Ga3NP2 in P3m1
functional: DFT (LDA)
remark: without LO-TO splitting
maximum zone-center phonon frequency (no LO-TO splitting): 586 cm^-1

Sr3PCl3 in Pm-3m, on the lattice of Ca3PCl3
functional: PET-OMat-S (machine-learned potential)
remark: without LO-TO splitting
maximum zone-center phonon frequency (no LO-TO splitting): 284 cm^-1

tetragonal TiTaPtZn in P4mm, #99
functional: PET-MAD-S 1.6 (machine-learned potential)
remark: without LO-TO splitting
maximum zone-center phonon frequency (no LO-TO splitting): 256 cm^-1

tellurium-I, +1.6% [112̄0] uniaxial strain, lateral dimensions fixed
functional: PBEsol+D3
remark: without LO-TO splitting
maximum zone-center phonon frequency (no LO-TO splitting): 125 cm^-1
experimental value: unstrained Te (crystalline tellurium (helical chains), P3121): highest zone-centre phonon 144 cm⁻¹ (Raman spectroscopy)

trigonal GeMg₂Se₃ in P3̄m1, #164
functional: DFT-PBE
remark: without LO-TO splitting
maximum zone-center phonon frequency (no LO-TO splitting): 299 cm^-1

PtNiAl3 in P3m1
functional: MACE-MPA-0 (machine-learned potential)
remark: without LO-TO splitting
maximum zone-center phonon frequency (no LO-TO splitting): 356 cm^-1

tetragonal PbAl₇ in P4/mmm, #123
functional: DFT-PBEsol
remark: without LO-TO splitting
maximum zone-center phonon frequency (no LO-TO splitting): 302 cm^-1

CsCl-type LaZn
functional: DFT-PBE
remark: without LO-TO splitting
maximum zone-center phonon frequency (no LO-TO splitting): 113 cm^-1

AuAlSe₂, nanosheet, under an in-plane biaxial strain of +3%
functional: DFT (LDA)
remark: without LO-TO splitting
maximum zone-center phonon frequency (no LO-TO splitting): 385 cm^-1

ZnSnN2 in R3m
functional: PET-OMat-S+D3(BJ) (machine-learned potential)
remark: without LO-TO splitting
maximum zone-center phonon frequency (no LO-TO splitting): 625 cm^-1

cubic Al₃InN₄ in P4̄3m, #215
functional: DFT-PBE
remark: without LO-TO splitting
maximum zone-center phonon frequency (no LO-TO splitting): 664 cm^-1

monoclinic zirconium tetrachloride in P2/c, #13, +1.2% uniaxial strain parallel to [100]
functional: PBE+D3(BJ)
remark: without LO-TO splitting
maximum zone-center phonon frequency (no LO-TO splitting): 396 cm^-1